cesium niobium tungsten oxide CsNbWO6 (space group Imma, no. 74), neutral W vacancy defect, 36-site supercell
functional: r2SCAN
net spin magnetic moment per cell: 6 μB
maximum local spin moment: 0.698 μB

Rb3Bi intermetallic (space group P6_3/mmc, no. 194), (0001) face, film thickness 5.8 Å
functional: PBE
E_vac − E_VBM: 2.16 eV

Ni (space group Fm-3m, no. 225), (110) face, film thickness 3.7 Å
functional: PBEsol
vacuum work function: 4.59 eV
measured: work function 5.04 eV (fcc, single crystal, (110) face, photoemission)

α-cristobalite SiO2 (space group P4_12_12, no. 92), (001) face, film thickness 7.0 Å
functional: PBE+D3
E_vac − E_VBM: 7.80 eV
measured: SiO2 (amorphous): ionisation energy 9.4 eV

cadmium mercury telluride CdHg2Te3 (space group Imm2, no. 44), (010) face, film thickness 20.7 Å
functional: PBE
conduction band minimum below the vacuum level: 4.58 eV

InS (space group R3m), sheet, 2 layers
functional: HSE06@PBE
calculated energy band gap: 2.09 eV
measured: bulk InS (orthorhombic, Pnnm): band gap 2.11 eV (single crystal, 10 K, optical absorption)

tantalum tungsten oxide TaWO4, (100) slab, ~10 Å slab cut parallel to {110} of the tetragonal parent structure, with S occupying the outermost O sites
functional: PBE
electronic DOS in a window of about ±0.2 eV centered on the Fermi energy: 0.448 states/eV per atom

NbOCl3 (space group P-42_1m, no. 113)
functional: HSE06
calculated largest E_g near the Fermi energy: 4.068 eV
calculated energy gap between occupied and unoccupied states: 4.068 eV

Rb3BrI2 (space group P4/mmm, no. 123)
functional: HSE06@PBE
calculated energy band gap: 4.38 eV

Cd3S2Se (space group Imm2), (100) surface, 8.4 Å film
functional: r2SCAN
mean nearest-neighbour distance: 2.512 Å
geometric slab thickness excluding atomic radii: 6.934 Å
shortest nearest-neighbor distance: 2.472 Å

Mg4Ag5Cd (space group P4/mmm), (110) surface, 7.1 Å film
functional: PBE
γ_surf: 0.75 J/m²

rock-salt TiN (space group Fm-3m), (110) surface, 5.9 Å film
functional: PBE
remark: doubtful: it includes the strain energy of another functional's geometry
γ_surf: 2.70 J/m²

Ge3H, ultrathin sheet
functional: PBEsol
unit cell dimension a: 4.021 Å
separation of the outermost nuclei along the surface normal: 10.37 Å

aluminum phosphide AlP, (110) slab, ~10 Å thick
functional: r2SCAN
calculated minimum direct energy gap: 1.569 eV

SiC (space group P6_3/mmc, no. 194), (10-10) face, film thickness 9.9 Å
functional: PBEsol
mean nearest-neighbour distance: 1.993 Å
geometric slab thickness excluding atomic radii: 8.863 Å
shortest nearest-neighbor distance: 1.959 Å

fluorite CdF2, (110) face, film thickness 9.4 Å
functional: PBE
γ_surf: 0.69 J/m²

lanthanum zirconium bromide LaZrBr2 (space group R3m, no. 160)
functional: PBE+D3(BJ)
unit cell dimension a: 3.688 Å
cell length c: 29.36 Å
density: 5.616 g/cc
mean nearest-neighbour distance: 2.912 Å
mean spacing of neighbouring layers: 9.785 Å

cadmium mercury zinc sulfide CdHgZnS3 (space group P3m1, no. 156), Sb on the S site (next to 1 Cd and 3 Zn), 8.33% Sb doping
functional: PBE
remark: doubtful: the moment doesn't fit the electron count, so bands are partly filled on this k-mesh
net spin magnetic moment per cell: 0.560 μB
maximum local spin moment: 0.119 μB

CaYScTe2Se2 (space group P2/m, no. 10)
functional: PBEsol
mean Y–neighbor distance (6 nearest neighbors): 2.912 Å
mean Sc–neighbor distance (6 nearest neighbors): 2.842 Å

titanium tin selenide TiSnSe4 (space group C2/m, no. 12), ultrathin sheet, thickness of 2 layers
functional: LDA
vacuum work function: 5.86 eV

Mo2STe3 (space group P3m1, no. 156), neutral native S interstitial, 24-site supercell
functional: HSE06
calculated energy gap between occupied and unoccupied states: 0.071 eV
net spin magnetic moment per cell: 0.000 μB
maximum local spin moment: 0.000 μB

Tl3Br2I (space group P-6m2, no. 187)
functional: WC
average electron effective mass: 0.22 mₑ

MnP-type PdSi (space group Pnma, no. 62)
functional: PBE
electronic DOS in a window of about ±0.4 eV centered on the Fermi energy: 0.289 states/eV per atom

MoSi2-type Zr2Pd (space group I4/mmm, no. 139), (100) face, film thickness 8.3 Å
functional: PBEsol
calculated energy band gap: 0.00 eV

kalsilite KAlSiO4 (space group P31c, no. 159), Ba on the K site, 25% Ba doping
functional: r2SCAN
unit cell dimension a: 5.167 Å
cell length c: 8.705 Å
average distance from the impurity site to the 9 nearest atoms: 2.951 Å
volume change per atom: -0.203 %

Janus PtSSe
functional: PBE+D3(BJ)
formation energy per atom: -0.41 eV/atom

Ni2SiO4 (space group Fd-3m, no. 227)
functional: PBEsol
density: 5.384 g/cc
mean nearest-neighbour distance: 1.774 Å
unit cell dimension a: 8.025 Å
mean Si–neighbor distance (4 nearest neighbors): 1.664 Å
measured: density 5.35 g/cm³ (spinel, 298 K, X-ray), a = 8.042 Å (spinel, X-ray powder diffraction)

indium gallium sulfide InGaS2 (space group R3m, no. 160), ultrathin sheet, thickness of 3 layers
functional: r2SCAN+D3(BJ)
remark: doubtful
conduction band minimum below the vacuum level: 4.08 eV

ThPd intermetallic (space group Pnma, no. 62), (001) face, film thickness 11.6 Å
functional: PBEsol
electronic DOS in a window of about ±0.2 eV centered on the Fermi energy: 1.080 states/eV per atom

titanium silicide TiSi, (010) slab, ~8 Å thick
functional: PBEsol
electronic DOS in a window of about ±0.2 eV centered on the Fermi energy: 0.844 states/eV per atom

strontium zirconium titanium oxide Sr2ZrTiO6 (space group I4/m, no. 87), neutral O vacancy defect (6-fold site), 30-atom supercell, elemental reference states
functional: PBE
formation energy E_f: 6.03 eV

Hf2Si (space group I4/mcm), (101) surface, 10.0 Å film
functional: revPBE
electronic DOS in a window of about ±0.2 eV centered on the Fermi energy: 0.608 states/eV per atom